Formula & Space group & Case & Method & Work function φ [eV] & expt. \\
\hline
cubic As1 Ba1 Pt1(001) surface & No. 198 & 13.4 Å film & BLYP & 2.62 & - \\
monoclinic In1 N4 Sc3(010) surface & No. 12 & 4.8 Å film & DFT (PBEsol) & 3.84 & - \\
ε-Ti$_{2}$N(001) surface & No. 136 & 4.5 Å film & r²SCAN+rVV10 & 3.52 & - \\
Sb2 Sn1 Te4 & - & In substituting for Sn ($\mathrm{In_{Sn}}$) in a sheet, 1 in 4 & RPBE & 4.49 & - \\
1T-TiTe$_{2}$ & No. 164 & two-dimensional (2D) nanosheet, 1 layer & PBEsol+D3(BJ)-ATM & 4.74 & TiTe2 (1T-CdI2 type, P-3m1): work function = 5.5 eV ((001) face, very-low-energy electron diffraction) \\
CdAg & P-6m2 & (11-20) surface, 10.5 Å film & PBE+D3 & 4.12 & - \\
HfPtSi & Pnma & (010) surface, 7.7 Å film & hybrid DFT (HSE06) & 4.61 & - \\
monoclinic As1 Bi1(100) surface & No. 12 & 3.6 Å film & DFT (PBEsol) & 4.67 & - \\